DFT results

Formula & Space group & System & lab value & Theory & Volume [Å³ per atom] \\
\hline
FeCo2Ni4Au & Pmm2 & +1% biaxial strain in the (100) plane & - & GGA-PBEsol & 11.4 \\
fluorite-type NiSi₂ & - & - & volume = 13.17 Å³/atom (diffraction) & GFN1-xTB (tight binding) & 15.0 \\
rhombohedral In₇Au₄Sb & R3m & - & - & SevenNet-0 (machine-learned potential) & 25.2 \\
hexagonal Be₂K₂AsSb & P6̄m2 & - & - & DFT-LDA & 23.3 \\